Simulation summary

| compound | space group | case | method | remark | result | observed |
|---|---|---|---|---|---|---|
| polar o-HfO2 with 3.12% of the cations replaced by Ti | - | cell and ions relaxed to zero stress, single Hf31TiO64 SQS cell | LDA | not checked against measurements | a-axis length 5.176 Å; b-axis length 4.968 Å; lattice parameter c 4.990 Å | - |
| Zn/Nb co-doped zinc-blende GaN (25% Zn and 12.5% Nb, as fractions of cation sites) | - | cell and ions relaxed to zero stress, single Ga30Zn12Nb6N48 SQS cell | LDA | not checked against measurements | a-axis length 4.517 Å | - |
| polar orthorhombic (Pca21) HfO2 with Sc on 3.12% of the cation sites and H on 1.56% of the anion sites | - | stress-free, one quasi-random Hf31ScO63H cell | HSE06 | not checked against measurements | a-axis length 5.240 Å; b-axis length 5.033 Å; lattice parameter c 5.063 Å | - |
| anatase TiO2:Ga (4 Ga replacing Ti, 2 O vacancies, 8-formula-unit cell) | - | most stable of the configurations tested, unstressed, P1 space group, axes in the ideal anatase setting with a ≤ b | r2SCAN+rVV10 | not checked against measurements; the anatase cell is probably only metastable; the anatase cell is partly reconstructed | unit-cell dimension a 3.371 Å; cell length b 3.749 Å; c 10.041 Å; volume per f.u. 31.72 Å^3; maximum deviation of the cell angles from 90° 1.6 deg | - |
| lanthanum-doped ZrO2 in the polar Pca2_1 phase, La on 6.25% of cation sites with compensating V_O on 1.56% of O sites | - | (001) film, in-plane biaxial strain +1%, a single quasi-random Zr30La2O63 configuration | LDA | not checked against measurements | a-axis length 5.291 Å; b-axis length 5.092 Å; lattice parameter c 5.041 Å | - |
| wurtzite AlN doped with Mg on 18.8% of cation sites and charge-compensated by vacancies on 6.25% of the N sites | - | cell and ions relaxed to zero stress, single Al39Mg9N45 SQS cell | GGA-PBEsol | not checked against measurements | a-axis length 3.186 Å; lattice parameter c 5.007 Å | - |
| Mg-substituted ZnO in the layered hexagonal phase, kept flat, with Mg at 16.7% cation-site occupancy | - | Zn40Mg8O48 SQS supercell, one configuration, coherent with wurtzite (0001) at +1% biaxial strain | r2SCAN+rVV10 | not checked against measurements | a-axis length 3.264 Å; lattice parameter c 4.690 Å | - |
| perovskite CaTiO3 supercell of 8 formula units with 1 Ca vacancy and 1 O vacancy | - | most stable configuration found, fully relaxed, P1 symmetry, pseudocubic a ≤ b ≤ c | GGA-PBEsol | not checked against measurements; functionals give different space groups | unit-cell dimension a 3.783 Å; cell length b 3.816 Å; c 3.834 Å; volume per f.u. 55.34 Å^3; average inter-octahedral bond angle at the shared anions 154.5 deg; maximum deviation of the cell angles from 90° 1.1 deg | - |
| La-doped wurtzite GaN with La on 16.7% of cation sites | - | (0001) film, in-plane biaxial strain -1%, a single quasi-random Ga40La8N48 configuration | r2SCAN+rVV10 | not checked against measurements | a-axis length 3.280 Å; lattice parameter c 5.370 Å | - |
| scandium-doped Hf0.5Zr0.5O2 in the polar Pca2_1 phase, Sc on 12.5% of cation sites with compensating V_O on 3.12% of O sites | - | (001) film, in-plane biaxial strain 0%, a single quasi-random Hf14Zr14Sc4O62 configuration | LDA | not checked against measurements; the polar phase is strongly distorted | a-axis length 5.142 Å; b-axis length 5.006 Å; lattice parameter c 5.033 Å | - |
| Sb-doped wurtzite AlN with Sb on 8.33% of cation sites | - | cell and ions relaxed to zero stress, single Al44Sb4N48 SQS cell | GGA-PBEsol | not checked against measurements | a-axis length 3.151 Å; lattice parameter c 5.095 Å | - |
| calcium-doped Hf0.5Zr0.5O2 in the polar Pca2_1 phase, Ca on 9.38% of cation sites with compensating V_O on 4.69% of O sites | - | cell and ions relaxed to zero stress, single Zr15Hf14Ca3O61 SQS cell | GGA-PBEsol | not checked against measurements; a more distorted form of the stress-free polar phase is lower | a-axis length 5.237 Å; b-axis length 5.059 Å; lattice parameter c 5.127 Å | - |
| RhSi | Pnma | - | r²SCAN | - | unit cell dimension a 5.548 Å; b-axis length 3.093 Å; c 6.380 Å | a = 5.553 Å (powder, on the paper's own axes) |
| layered hexagonal (held flat) AlN with B on 16.7% of the cation sites | - | clamped to the wurtzite phase's (0001) plane at -3% biaxial strain, one quasi-random Al40B8N48 cell | r2SCAN+rVV10 | not checked against measurements | a-axis length 2.928 Å; lattice parameter c 5.260 Å | - |
| wurtzite GaN with Zn on 8.33% of the cation sites and Hf on 8.33% of the cation sites | - | (0001) film at -2% biaxial strain, one quasi-random Ga40Zn4Hf4N48 cell | GGA-PBEsol | not checked against measurements | a-axis length 3.159 Å; lattice parameter c 5.268 Å | - |
| anatase TiO2 with 1 Dy for Ti and 1 interstitial H in 8 formula units | - | lowest arrangement found, stress-free, space group P1, the ideal anatase cell's axes a ≤ b | LDA | not checked against measurements | unit-cell dimension a 3.724 Å; cell length b 3.741 Å; c 10.055 Å; volume per f.u. 35.02 Å^3; maximum deviation of the cell angles from 90° 1.2 deg | - |